Calculated properties

Q: What does r²SCAN+SOC give for epsilon-Cu3Sn (Pmmn, orthorhombic) ((001)-plane biaxial strain: +0.8%)?
A: The volume is 14 Å³ per atom.
Experimentally, unstrained Cu3Sn (Pmmn) has a volume of 14.05 Å³/atom (diffraction).

Q: What does DFT-PBEsol give for AgCuF6 (P312, trigonal)?
A: The volume is 12 Å³ per atom.

Task: estimate the DFT-r2SCAN result for NbCu2 (Immm, orthorhombic) (using the NbPd2 cell parameters) (remark: without LO-TO splitting).
Answer: top optical phonon 173 cm⁻¹

Q: What does DFT-r2SCAN give for Hf3GeO8 (Pmmm, orthorhombic) (remark: doubtful: two programs disagree under PBEsol; without LO-TO splitting)?
A: The top optical phonon is 860 cm⁻¹.